First-principles data

[DFT-PBEsol] HfTaNbC₃(110) slab [No. 107], 6.7 Å thin film: work function = 3.4 eV
[HSEsol] CdHgSeTe [P3m1], (11-20) surface, 9.1 Å film: computed lowest direct bandgap = 1.750 eV
[GLLB-SC] CdSiCl6 [R3], sheet, 1 layer: computed lowest direct bandgap = 6.484 eV
[HSE06@PBE] ordered W₀.₅Mo₀.₅Te₂ [No. 8]: computed bandgap = 1.1 eV
[PET-OMAD-S (machine-learned potential)] ordered Hf₀.₅Zr₀.₅N [No. 141], neutral antisite zirconium on the hafnium sublattice, 32-atom cell, μi = μi(pure element): defect formation enthalpy ΔHf = -0.1 eV
[DFT-r2SCAN] tungsten digermanide (WGe₂) [No. 139], (001) surface, 12.3 Å thin film (remark: doubtful: it includes the strain energy of another functional's geometry): surface energy σ = 1.7 J m-2
[rVV10] lead dibromide (PbBr₂) [No. 166], atomically thin sheet, number of layers: 5: computed bandgap = 2.3 eV; vs measured: bulk PbBr2 (Pnma): optical gap 3.93 eV (8 K, two-photon excitation spectroscopy)
[DFT-PBE] RbMo₃Te₃(0001) slab [No. 176], 9.1 Å thin film (remark: doubtful: it includes the strain energy of another functional's geometry): surface energy σ = 0.7 J m-2